## tetragonal TiAg2MgSe4 [I-4, no. 82]
DFT (PBEsol) results
directionally averaged hole effective mass (harmonic mean): 0.892 m0
G_H: 9.76 GPa
Hill-averaged Young's modulus: 27.65 GPa
elastic stiffness constant C11: 66.52 GPa
elastic stiffness constant C12: 50.23 GPa

## orthorhombic Rh2TaB4 [Immm, no. 71]
PBEsol+DMFT results
maximum PM-phase persistent d-shell moment: 0.022 μ_B
maximum instantaneous local moment of a d shell: 1.258 μ_B
mass enhancement factor: 1.053

## monoclinic ZrMgNa2Se4 [P2/m, no. 10], +1% biaxial strain in the (010) plane
DFT (PBEsol) results
remark: doubtful
low-frequency dielectric constant: 46

## rhombohedral IrNaS2 [R-3m, no. 166]
DFT-LDA results
remark: without LO-TO splitting
top zone-centre optical mode: 354 cm^-1

## tetragonal InAuBaGe2 [I-4m2, no. 119], on the lattice of BaAuAgGe2
HSE03 results
DOS within ~0.2 eV of E_F: 0.201 states/eV per atom

## trigonal Au2Pt3 [P-3m1, no. 164]
WC results
ΔE_f: 0.1 eV per atom

## BaYAuTe3 [P21/m]
DFT (r2SCAN) results
ΔE_f: -1.5 eV per atom

## tetragonal ZnSiN2 [I-42d, no. 122], -1% biaxial strain in the (001) plane
DFT (r2SCAN) results
cell volume per atom: 10 Å^3/atom

## cubic AlLa [Pm-3m, no. 221]
hybrid DFT (HSE06) results
cell volume per atom: 27 Å^3/atom

## cubic PbMn3 [Fm-3m, no. 225]
vdW-DF-cx results
remark: not the ground state; doubtful: it includes the strain energy of another functional's geometry
ΔE_f: 0.7 eV per atom

## monoclinic Cd2Cs2SSe2 [C2/m, no. 12]
DFT (PBEsol) results
min. optical phonon freq. at Γ (imag. as negative): 26.21 cm^-1

## trigonal ordered Cd0.125Hg0.375Zn0.5Te [P3m1, no. 156]
DFT (r2SCAN) results
directionally averaged hole effective mass (harmonic mean): 0.149 m0

## orthorhombic Zn3MgCsAs3 [Pmm2, no. 25]
DFT (r2SCAN) results
min. optical phonon freq. at Γ (imag. as negative): 46.15 cm^-1

## monoclinic ZnRhTi [C2/c, no. 15]
hybrid DFT (HSE06) results
DOS within ~0.2 eV of E_F: 0.416 states/eV per atom
G_H: 54.30 GPa
Hill-averaged Young's modulus: 146.7 GPa
Poisson's ratio from the Hill-averaged bulk and shear moduli: 0.351
longitudinal acoustic velocity (polycrystalline average): 5.344 km s⁻¹
v_t (polycrystal): 2.563 km s⁻¹

## monoclinic Ti3GeTe8 [P2, no. 3]
hybrid DFT (HSE06) results
remark: doubtful: the cell and its end members may not have kept one structure
ΔE_mix vs. Pbcn GeTe2 and Pbcn TiTe2: 43.73 meV/atom

## tetragonal AgAuTi4 [P4/mmm, no. 123]
EAM (force field) results
remark: doubtful: it relaxed to a cell whose proportions differ from the given one's by over 8%
G_H: 28.42 GPa
Hill-averaged Young's modulus: 78.14 GPa
elastic stiffness constant C11: 161.1 GPa
elastic stiffness constant C12: 57.47 GPa
elastic stiffness constant C13: 93.36 GPa
elastic stiffness constant C33: 125.4 GPa

## orthorhombic Sn3Si6C [Imm2, no. 44], +2% biaxial strain in the (001) plane
hybrid DFT (HSE06) results
calculated bandgap: 0.0 eV

## cubic VInO4 [F-43m, no. 216], on the lattice of InTaO4
DFT (PBEsol) results
remark: without LO-TO splitting
top zone-centre optical mode: 844 cm^-1
lab value: unstrained VInO4 (Cmcm): highest zone-centre phonon 918 cm⁻¹ (Raman)

## GaAl3As2PSb [Pm], +1% biaxial strain in the (001) plane, other dimensions held
DFT (r2SCAN) results
calculated min. direct gap: 0.564 eV

## cubic Al3Si [Pm-3m, no. 221], on the lattice of Al3Ge
DFT (r2SCAN) results
total EPC strength λ: 1.148
mean free path of electrons at 300 K: 7.300 nm

## orthorhombic MoVS4 [Amm2, no. 38], on the lattice of WMoS4
rVV10 results
remark: without LO-TO splitting
top zone-centre optical mode: 400 cm^-1

## tetragonal GaNiCoTi [I-4m2, no. 119], at 4 GPa
rMS-RPBEl results
DOS within ~0.2 eV of E_F: 0.486 states/eV per atom
average v_F: 2.070 10⁵ m/s

## SrMnSn [P4/nmm], on the lattice of BaMnSn
r2SCAN+rVV10 results
total magnetic moment per atom: 0.0 Bohr magnetons per atom

## monoclinic SnSeS4 [P2/m, no. 10]
r2SCAN+rVV10 results
smallest first-neighbour distance of tin: 2.561 angstrom
distance from tin to the furthest atom in its first coordination sphere: 2.565 angstrom

## triclinic TlScLi2S2Se2 [P1, no. 1], -2.25% uniaxial strain along [010]
DD-r2SCANH results
calculated bandgap: 3.0 eV

## monoclinic MgAs2O6 [C2/m, no. 12]
r2SCAN+D3(BJ) results
calculated min. direct gap: 3.593 eV

## orthorhombic Al3B2As5 [Imm2, no. 44], +3% biaxial strain in the (100) plane
PET-MAD-S 1.6+D3(BJ) (machine-learned potential) results
remark: without LO-TO splitting
top zone-centre optical mode: 568 cm^-1

## tetragonal IrMo [P4/mmm, no. 123], on the lattice of VIr
hybrid DFT (HSE06) results
remark: without LO-TO splitting
top zone-centre optical mode: 225 cm^-1

## ThSi2-type YSi2 [I4_1/amd, no. 141], +1.5% biaxial strain in the (110) plane
r2SCAN+SOC results
DOS within ~0.2 eV of E_F: 0.394 states/eV per atom
ΔE vs. the undeformed cell: 4.594 meV/atom
average in-plane normal stress (+ tensile, − compressive): 2.467 GPa

## trigonal TiSi2C3 [P3m1, no. 156]
TASK results
calculated min. direct gap: 1.628 eV

## Cu3Au-type Ni3Mn
LDA (VWN) results
calculated bandgap: 0.0 eV
lab value: band gap 0 eV (ordered fcc, metallic, no gap)

## trigonal GeSi2 [P-3m1, no. 164], +1% biaxial strain in the (0001) plane
DFT (PBEsol) results
cell volume per atom: 21 Å^3/atom